compound, symmetry, case, observed, functional, remark, theoretical lowest direct bandgap [eV]
(0001) β-silicon nitride surface, -, 7.3 Å film, "bulk Si3N4 (cubic spinel, Fd-3m): band gap 4.8 eV (powder, soft X-ray absorption and emission spectroscopy)", HSE06@PBE, -, 3.272
ScGaO3, "Pnma, orthorhombic", -, -, PBE, -, 4.027
delta-gallium selenide, -, "atomically thin sheet, 1 layer", "GaSe (P63mc): band gap 2.3 eV (film, 3 layers, 77 K, scanning tunnelling spectroscopy)", HSE06@PBE, -, 2.999
BiSbSeTe2, "R3m, rhombohedral", "atomically thin sheet, 1 layer", -, r2SCAN+D4, -, 1.391
boron nitride (BN), "P-6m2, hexagonal", -, "BN (hexagonal (layered), P63/mmc): smallest direct gap 6.42 eV (film, 300 K, photocurrent excitation spectroscopy)", HSE06, -, 5.811
rhombohedral bismuth triiodide, "R-3, rhombohedral", "atomically thin sheet, 1 layer", "bulk BiI3 (R-3): smallest direct gap 1.96 eV (single crystal, spectroscopic ellipsometry)", HSE06+D3(BJ), "doubtful: the k-points may have missed a band edge, or a crossing of bands", 3.506
SbPO4, P21/m, "sheet, 1 layer", -, HSE06@PBE, -, 6.083
(11-20) rhombohedral lanthanum aluminate surface, "R-3c, rhombohedral", 10.7 Å film, "bulk LaAlO3 (R-3c): band gap 5.6 eV (single crystal, optical measurement)", PBEsol, -, 3.730
(11-20) CdMgTe2 surface, "P3m1, trigonal", 9.3 Å film, -, PBE, -, 1.982
(010) Y2ScInN4 surface, "Cm, monoclinic", 8.4 Å film, -, PBE, -, 0.801
(11-20) CdZnSSe surface, "R3m, rhombohedral", 12.0 Å film, "Cd0.5Zn0.5S0.5Se0.5 (wurtzite, P63mc): band gap 2.45 eV (film, 300 K, optical transmission)", r2SCAN+D3(BJ), -, 1.919
galena (lead sulfide), -, -, "smallest direct gap 0.41 eV (rocksalt, 300 K)", HSE06, -, 0.792
thorium germanate (ThGeO4), "I4_1/amd, tetragonal", "(100) slab, 10.9 Å film", -, PBEsol, -, 3.649
(110) Pb4TeSSe2 surface, "P4mm, tetragonal", 15.4 Å film, -, HSE06, -, 0.951
tin dioxide (SnO2), "Pbca, orthorhombic", "(010) slab, 14.5 Å film", "bulk SnO2 (P42/mnm): band gap 3.6 eV (300 K, optical)", HSE03, -, 2.877
(100) Li2PbGeS4 surface, "I-42m, tetragonal", 6.5 Å film, -, HSE06@PBE, -, 2.825